Simulation summary

- Ag2Lu2MgTe5 (R3m): r2SCAN+rVV10 ρ 6.59 g/cm³, E$_{hull}$ (compound itself excluded from the hull) 42 meV per atom, cohesion energy 3.95 eV atom⁻¹
- trigonal BaHgPb (P-3m1, no. 164): r2SCAN net magnetization 0.00 μB per atom
- monoclinic CaTe$_{2}$O$_{5}$ (P2$_{1}$/c, no. 14): r2SCAN ρ 4.56 g/cm³, E$_{hull}$ (compound itself excluded from the hull) -15 meV per atom, cohesion energy 4.36 eV atom⁻¹
- demicheleite-(I) (BiSI) (Pnma, no. 62): r2SCAN+D4 ρ 6.48 g/cm³, E$_{hull}$ (compound itself excluded from the hull) -15 meV per atom [experimental value: density = 6.75 g/cm³ (paraelectric phase I, X-ray density)]
- orthorhombic NaGd(CO$_{3}$)$_{2}$ (Pmc2$_{1}$, no. 26): r2SCAN ρ 4.51 g/cm³, cohesion energy 6.00 eV atom⁻¹
- Mn2As (P4/nmm): r2SCAN mean atomic volume 15.7 Å³ per atom [experimental value: volume = 14.86 Å³/atom (diffraction)]
- high-temperature LaIr$_{2}$Si$_{2}$: r2SCAN modulus of rigidity 69 GPa, tensile modulus 184 GPa
- rhombohedral TlSrF$_{3}$ (R3c, no. 161): r2SCAN+rVV10 net magnetization 0.00 μB per atom
- tetragonal LiScO$_{2}$ (I4$_{1}$/amd, no. 141): r2SCAN+rVV10 net magnetization 0.00 μB per atom
- rhombohedral Zr$_{5}$HgZn$_{4}$ (R-3m, no. 166): r2SCAN bulk modulus 115 GPa
- hexagonal K$_{2}$NaAs (P6$_{3}$/mmc, no. 194): the RPA on formation and cohesion (on PBEsol's orbitals) cohesive energy in the random-phase approximation 1.85 eV atom⁻¹, RPA-calculated E$_{form}$ -0.48 eV atom⁻¹
- tetragonal Ca(ClO$_{4}$)$_{2}$ (I-4, no. 82): r2SCAN mean atomic volume 12.9 Å³ per atom [experimental value: Ca(ClO4)2 (Pbca): volume = 13.46 Å³/atom (295 K, diffraction)]
- hexagonal Li$_{8}$MgAs (P6$_{3}$mc, no. 186): PBE calculated electronic band gap 0.00 eV
- EuTc5H4 (Cmmm): r2SCAN net magnetization 0.60 μB per atom
- triclinic BaGa$_{2}$SnSe$_{6}$ (P1, no. 1): r2SCAN+rVV10 enthalpy of formation -1.00 eV atom⁻¹
- KCu3O4 (P4/mmm): HSE06 calculated E$_{g}$ (direct) 2.95 eV, ρ 4.03 g/cm³
- antiperovskite Rb$_{3}$AuO: r2SCAN calculated E$_{g}$ (direct) 0.37 eV
- cubic Ru$_{3}$Sn$_{4}$As$_{3}$ (Im-3m, no. 229): r2SCAN ρ 8.77 g/cm³, E$_{hull}$ (compound itself excluded from the hull) 124 meV per atom, cohesion energy 4.22 eV atom⁻¹, density of states at the Fermi level 0.07 per eV per atom
- orthorhombic RbYHgTe$_{3}$ (Cmcm, no. 63): r2SCAN net magnetization 0.00 μB per atom
- Ruddlesden-Popper Sr$_{3}$Cr$_{2}$O$_{7}$ (I4/mmm, no. 139): PBE bulk modulus 143 GPa
- monoclinic CuMnMoO$_{5}$ (C2/c, no. 15): r2SCAN+U enthalpy of formation -1.64 eV atom⁻¹
- trigonal Cs$_{3}$Bi$_{2}$Cl$_{9}$ (P-3m1, no. 164): r2SCAN+rVV10 ρ 4.08 g/cm³, E$_{hull}$ (compound itself excluded from the hull) -10 meV per atom, cohesion energy 3.17 eV atom⁻¹ [experimental value: Cs3Bi2Cl9 (Pnma): density = 3.848 g/cm³ (298 K)]
- orthorhombic FeAlO$_{2}$(OH)$_{2}$ (Fdd2, no. 43): r2SCAN+rVV10 maximum altermagnetic spin splitting 0.40 eV, average altermagnetic spin splitting 0.097 eV, energy of the lowest non-altermagnetic order relative to the lowest altermagnetic order 80.5 meV per magnetic atom
- orthorhombic La$_{2}$MnNi$_{9}$ (Cmmm, no. 65): r2SCAN ρ 8.30 g/cm³, cohesion energy 4.66 eV atom⁻¹, density of states at the Fermi level 0.644 per eV per atom